GaB3As2Sb2 (P3m1) (+1.6% [0001] uniaxial strain, lateral dimensions fixed) was studied in PBE, where its theoretical band gap equals 0.00 eV.
IrPt (Cmmm) was studied in revTPSS, where its theoretical band gap equals 0.00 eV.
Within PBE, a two-dimensional (2D) nanosheet of ordered In0.5Ga0.5Se (remark: doubtful) is found to have an ionization potential of 5.89 eV.
Within PET-MAD-S 1.6 (machine-learned potential), Sn2GePb (Pmm2) (remark: without LO-TO splitting) is found to have a highest zone-center phonon frequency of 207 cm⁻¹.
zinc-blende InAs (F-43m) was studied in B3PW91, where its theoretical smallest direct gap equals 0.302 eV. Measurements on it find a band gap of 0.36 eV.
P2Se5 (Fdd2) (+2.4% biaxial strain in the (100) plane) was studied in PBEsol, where its longest distance from Se to its first shell of neighbours equals 2.350 Å and its strain normal to the (100) plane equals -1.043 %.
Within PBE+D3(BJ), NbPtSe2Te2 (P2/m) is found to have a density of states within about 0.2 eV of the Fermi level of 0.727 states/eV per atom.
A-lanthanum oxide (under biaxial strain of -1.5% in the (11-20) plane) was studied in r2SCAN (remark: doubtful), where its hole mass (harmonic mean over directions) equals 1.500 m_e.
Within PBEsol, ordered In0.5Ga0.5As0.5Sb0.5 (R3m) (-0.75% [11-20] uniaxial strain) is found to have a volume of 28.3 Å³ per atom.
Within RPBE, TiCoCu2 (Pmmm) (remark: doubtful: the average over energy may be far from the value at the Fermi level itself, and can even change the other way) is found to have a density of states within about 0.2 eV of the Fermi level of 0.610 states/eV per atom.
Within PBE, MnNiAg2 (P4/mmm) is found to have a density of states within about 0.2 eV of the Fermi level of 0.582 states/eV per atom, a mean Fermi velocity of 3.742 10⁵ m/s, a spin polarisation near the Fermi level of -38.13 % and a largest spin moment on one atom of 3.906 μB.
Within revPBE, SrZrFe4 (F-43m) (P = 16 GPa) is found to have a net magnetic moment of 0.94 μB per atom.
Within PBE+D3(BJ), NbSTe (R3m) is found to have a density of states within about 0.2 eV of the Fermi level of 1.055 states/eV per atom and a mean Fermi velocity of 2.057 10⁵ m/s.
Within optB88-vdW, hcp Fe (P63/mmc) (+1% biaxial strain in the (0001) plane) is found to have a density of states within about 0.2 eV of the Fermi level of 1.258 states/eV per atom, a mean Fermi velocity of 3.614 10⁵ m/s, an energy relative to the unstrained cell of 4.636 meV/atom and a mean in-plane stress, positive in tension of 7.192 GPa.
Cu2PbSnS5 (P3m1) (at 1 GPa) was studied in rSCAN, where its density of states within about 0.2 eV of the Fermi level equals 0.661 states/eV per atom.
Within SevenNet-0 (machine-learned potential), EuSrSe2 (P4/mmm) is found to have an elastic constant C44 of 17.36 GPa, a Poisson's ratio (Hill average) of 0.267, a longitudinal speed of sound in a polycrystal of 3.688 km/s, a transverse speed of sound in a polycrystal of 2.079 km/s and an elastic Debye temperature of 220.7 K.